Simulation summary

PBE+D3(BJ) predicts that ordered Ge0.25Si0.75O2 (P3, no. 143) (uniaxial strain ∥ [0001]: +0.8%) has a directionally averaged hole effective mass (harmonic mean) of 1.944 m_0.
DFT (PBEsol) gives SrCaVO4 (I4mm, no. 107) a calculated energy band gap of 0.00 eV.
DFT (PBEsol) predicts that Ruddlesden-Popper Sr2SnO4 (I4/mmm, no. 139) (biaxially strained by +1.2% in the (100) plane) has a directionally averaged hole effective mass (harmonic mean) of 1.327 m_0, a strain energy Es of 3.327 meV/atom and an average of the two in-plane principal stresses (tension taken as positive) of 3.159 GPa.
PET-OMat-S (machine-learned potential) predicts that Ti3MoAl8 (Imm2, no. 44) has an E_form of -0.37 eV per atom.
SevenNet-0 (machine-learned potential) predicts that MnRuSn4 (I422) has a V/N of 20.4 Å3/atom.
PBE+D3 gives Mg4NSbCl2 (I-4m2, no. 119) a calculated energy band gap of 0.58 eV.
vdW-DF-C09 gives MgPbO2 (P4mm, no. 99) a V/N of 16.9 Å3/atom.
HSE06@PBE predicts that ordered Mg0.25Cd0.5Zn0.25S (P3m1, no. 156) (+2% uniaxial deformation along [1-100], cell otherwise fixed) has a calculated smallest valence-to-conduction band gap at the same k-point of 2.397 eV.
optB88-vdW gives Cu4PtNi2Al (R-3m, no. 166) (remark: doubtful: it includes the strain energy of another functional's geometry) an E_form of -0.13 eV per atom.
DFT (PBE) predicts that ordered Ge0.75Sn0.25 (R3m, no. 160) has an E_form of 0.04 eV per atom.
HSE03 gives In4GaAlAs6 (P3m1, no. 156) a calculated smallest valence-to-conduction band gap at the same k-point of 0.411 eV.
DFT-LDA predicts that HfWO5 (Pmm2) (at 8 GPa) has a V/N of 13.2 Å3/atom.
GLLB-SC gives epsilon-In2S3 (biaxially strained by -1.5% in the (11-20) plane) a calculated energy band gap of 1.79 eV. Measurements on unstrained In2S3 (I41/amd) find a band gap of 2.1 eV.
DFT (PBE) gives ordered Ge0.75Si0.25 (P-6m2, no. 187) (+2% uniaxial deformation along [0001], cell otherwise fixed) a lowest zone-center optical phonon frequency (negative if imaginary) of 51.63 cm-1.
SevenNet-0 (machine-learned potential) gives ZrV2N3 (I4/mmm, no. 139) (remark: without LO-TO splitting) a highest Γ-point phonon frequency of 525 cm-1.
DFT (PBE) predicts that Ba2SrTi3O9 (Pmm2, no. 25) (uniaxial strain ∥ [100]: +0.5%) has a strain energy Es of 0.191 meV/atom and a uniaxial stress (+ tensile, − compressive) of 0.944 GPa.
DFT (PBE) gives stishovite (SiO2) (P42/mnm, no. 136) an E_form of -2.62 eV per atom. Measurements on SiO2 (P42/mnm) find a formation enthalpy of -874.4 kJ/mol (stishovite, 298 K).
PET-OMAD-S (machine-learned potential) predicts that ordered YSc1.5Al0.5N3 (Cm, no. 8) has a V/N of 12.0 Å3/atom.
GFN1-xTB (tight binding) predicts that Pb4SnSe5 (I4/mmm) (-1.5% biaxial strain in the (001) plane) has a V/N of 24.5 Å3/atom.
EAM (force field) gives Fe3Ni5 (Pm, no. 6) a Hill-averaged shear modulus GH of 59.66 GPa, a Hill-averaged Young's modulus of 158.1 GPa, a polycrystalline Poisson's ratio ν (Hill average) of 0.325, a longitudinal acoustic velocity (polycrystalline average) of 5.176 km s⁻¹, a vt (polycrystal) of 2.638 km s⁻¹ and an elastic-constant Debye temperature TD of 393.8 K.
r2SCAN meta-GGA gives ordered In0.375Ga0.375Al0.25N (Cm, no. 8) (biaxially strained by -1.5% in the (100) plane) a calculated energy band gap of 1.08 eV.
DFT (PBEsol) gives WPb2 (P6222, no. 180) a density of states within about 0.2 eV of the Fermi energy of 0.696 states/eV per atom.
revPBE predicts that hcp Co has a V/N of 11.1 Å3/atom. As measured, Co (P63/mmc) has a volume of 11.07 Å³/atom (diffraction).
PBE+U gives Tb2EuPd3 (Pnma) an E_form of -0.79 eV per atom.
r2SCAN meta-GGA predicts that ordered GaAs0.6Sb0.4 (R3m, no. 160) (biaxially strained by +1.2% in the (11-20) plane) has a V/N of 25.7 Å3/atom.
PBE+D3(BJ) predicts that MoReS4 (P-6m2, no. 187) has a lattice constant a of 3.143 angstrom, a c-axis lattice parameter of 11.93 angstrom, a density of 6.673 g/cc and a mean NN distance of 2.398 angstrom.
DFT (PBE) predicts that In4PAs3 (Cmm2) (+3.6% biaxial strain in the (100) plane) has a V/N of 30.3 Å3/atom.
DFT (PBEsol) gives ordered Mg0.5Zn0.5O (Cm, no. 8) (Cm ordering, 56% unlike pairs) a lattice constant a of 11.72 angstrom, a unit-cell edge length b of 3.269 angstrom, a c-axis lattice parameter of 7.656 angstrom, a density of 4.261 g/cc, a mean NN distance of 1.969 angstrom and a β angle of the conventional unit cell of 104.0 °.
DFT-LDA gives Mo5CrN6 (C2/m, no. 12) a density of states within about 0.4 eV of the Fermi energy of 0.553 states/eV per atom.
DFT (PBE) predicts that LuGaO3 (R3c, no. 161) has a Hill-averaged shear modulus GH of 64.10 GPa, a Hill-averaged Young's modulus of 166.6 GPa, an elastic stiffness coefficient c11 of 281.6 GPa, an elastic stiffness coefficient c12 of 143.9 GPa and an elastic stiffness coefficient c13 of 75.82 GPa.
DFT (PBEsol) predicts that CuPt-ordered InP0.5As0.5 (biaxially strained by +2% in the (0001) plane) (remark: without LO-TO splitting) has a highest Γ-point phonon frequency of 298 cm-1.
r2SCAN meta-GGA gives SrMn2As2 (P-3m1, no. 164) (remark: not the ground state) a calculated energy band gap of 0.00 eV.